First-principles data

At the PBEsol level, Al2GaP3 (space group Cc) (-1.5% biaxial strain in the (001) plane) shows a maximum first-shell P–neighbour separation r_max of 2.363 Å and a strain component in the direction normal to (001) of 0.823 %. At the PBE level, a 2D form of WSeTe (ε_biax = -2% in plane) shows a lowest optical phonon frequency at Γ (imaginary shown as negative) of 136.5 cm-1. According to PBE+D3(BJ), ordered W0.25Mo0.75S2 (space group #194) has an average volume per atom of 17.3 A^3/atom. At the PBEsol level, WMoN3F3 (space group #8) ((100)-plane biaxial strain: +2.4%) shows a maximum first-shell N–neighbour separation r_max of 1.853 Å and a strain component in the direction normal to (100) of -0.405 %. According to MACE-MPA-0 (machine-learned potential), lithiophilite (LiMnPO4) has an average volume per atom of 11.3 A^3/atom. Experimentally, it has a volume of 10.81 Å³/atom (diffraction). At the PBE+D3(BJ) level, SbSI (space group #11) (-1.5% uniaxial deformation along [100]) shows a lattice parameter a of 9.159 Å, a cell parameter along the b axis of 4.051 Å, a c-axis lattice parameter of 10.16 Å, a ρ of 4.947 g/cc, a mean NN distance of 2.726 Å and a strain averaged over the two transverse directions of 0.379 %. In experiments on unstrained SbSI (Pnma), the density is 5.33 g/cm³ (308 K, X-ray). At the PET-OMat-S (machine-learned potential) level, CuPt-ordered InP0.5As0.5 (space group #160) ((0001)-plane biaxial strain: -2%) shows an energy difference ΔE with respect to the unstrained lattice of 8.225 meV/atom and a half-trace of the in-plane stress tensor (compression negative) of -2.428 GPa. At the mBJ level, CdZn2O3 (space group #119) ((001)-plane biaxial strain: -0.75%) shows a calculated bandgap of 1.81 eV. At the PBE level, BAl3C3 (space group #194) (remark: doubtful: it includes the strain energy of another functional's geometry) shows a ΔH_f of 0.66 eV atom⁻¹. According to SevenNet-0+D3(BJ) (machine-learned potential), half-Heusler TiNiSn ((001)-plane biaxial strain: +2.25%) has a lowest optical phonon frequency at Γ (imaginary shown as negative) of 173.0 cm-1. At the PBEsol level, ordered Mg0.6Cd0.2Hg0.2S0.2Se0.8 (space group #6) ((001)-plane biaxial strain: +1.2%) shows a conduction-band effective mass of 0.10 m0. According to PET-OMAD-S+D3(BJ) (machine-learned potential), rhombohedral WS2 ((0001)-plane biaxial strain: -3.6%) has an average volume per atom of 15.5 A^3/atom. As measured, unstrained WS2 (R3m) has a volume of 17.74 Å³/atom (diffraction). According to rev-vdW-DF2, Sc2Ge2Te5 (space group P-3m1) (-0.5% biaxial strain in the (11-20) plane) has an energy difference ΔE with respect to the unstrained lattice of 0.408 meV/atom and a half-trace of the in-plane stress tensor (compression negative) of -0.406 GPa. According to PBE, AuCuSn2 (space group #164) (-3% uniaxial deformation along [1-100]) has an average volume per atom of 21.3 A^3/atom. At the HSE06 level, KCuSeO6 (space group #149) (pressurized to 12 GPa) shows a calculated minimum direct energy gap of 1.830 eV. According to MACE-MPA-0 (machine-learned potential), Sc2AuAlGe2 (space group #25) has an average volume per atom of 18.5 A^3/atom.